How well do first-principles methods describe antiperovskite Rb3AuO (Pm-3m)?

### Lattice constant a
| source | value | notes |
|---|---|---|
| lab | 5.501 Å | X-ray diffraction |
| r²SCAN | 5.516 Å | calculated |
| GGA-PBEsol | 5.469 Å | calculated |

### Volume
| source | value | notes |
|---|---|---|
| lab | 33.29 Å³/atom | diffraction |
| SCAN | 33.2 Å³/atom | calculated |
| DFT-LDA | 30.4 Å³/atom | calculated |
| SevenNet-0 (machine-learned potential) | 35.24 Å³/atom | calculated |
| PW91 | 35.07 Å³/atom | calculated |
| GGA-PBEsol | 32.75 Å³/atom | calculated |
| MACE-MPA-0 (machine-learned potential) | 34.08 Å³/atom | calculated |
| AFQMC on the volume (with the RPA's size correction and r2SCAN's curve) | 33.17 Å³/atom | calculated |
| AFQMC on the volume (with the RPA's size correction) | 33.19 Å³/atom | calculated |
| r²SCAN | 33.43 Å³/atom | calculated |
| r2SCAN+rVV10 | 32.37 Å³/atom | calculated |
| GGA-PBE | 35.74 Å³/atom | calculated |
| HSE | 34.33 Å³/atom | calculated |